TlGa₄AlP₆ (P3m1)
functional: r2SCAN+SOC
volume per atom: 21.3 Å3/atom

Sr₂Ca₄P₃At₃ (C2/m)
functional: r²SCAN
ε(0): 11.9

ScCo₃C (Pm3̄m)
functional: HSE06
density of states N(E) averaged over approximately EF ± 0.2 eV: 0.043 states/eV per atom

SrPbP (P4/nmm)
functional: HSE06
volume per atom: 30.1 Å3/atom

Bi2SiO5 (Cmc21), -1% biaxial strain in the (100) plane
functional: PBEsol
ε(0): 31.2
lab value: unstrained Bi2SiO5 (orthorhombic, Cmc21): static permittivity = 30

Pd2SSe (P-4m2)
functional: TM
calculated electronic band gap: 0.00 eV

AgRhPt₂Al₄ (P4mm)
functional: PBEsol+DMFT
highest long-lived on-site d-electron moment in the paramagnetic (PM) phase: 0.060 Bohr magnetons
maximum short-time (τ = 0) d-shell moment: 1.089 Bohr magnetons
quasiparticle mass enhancement factor m*/mb: 1.033

Al₂CS (I4̄2d)
functional: rMS-RPBEl
calculated electronic band gap: 1.92 eV

Ba₂AgCuP₂ (P6̄m2)
functional: PBEsol
incompressibility: 62 GPa

InFeCl₆ (P1̄)
functional: r²SCAN
remark: doubtful: the result may have an error that comes from the set-up or the analysis
largest local spin magnetic moment μ_spin: 4.020 Bohr magnetons

LaAgMo2O8 (I-4)
functional: PBEsol
heat of formation: -2.18 eV/atom

K₂Sb₂SSe₃ (P1)
functional: PBEsol
incompressibility: 16 GPa

LuO₃ (Cmcm)
functional: r2SCAN+rVV10
volume per atom: 11.0 Å3/atom

bismuth sulfide chloride (BiSCl) (P6₃mc)
functional: vdW-DF-cx
volume per atom: 27.6 Å3/atom
lab value: BiSCl (Pnma): volume = 25.33 Å³/atom (diffraction)

Zn₂GeSiN₄ (I4̄2m)
functional: PBEsol
heat of formation: -0.54 eV/atom

V₃Mo₂ (Fmmm)
functional: WC
density of states N(E) averaged over approximately EF ± 0.4 eV: 1.064 states/eV per atom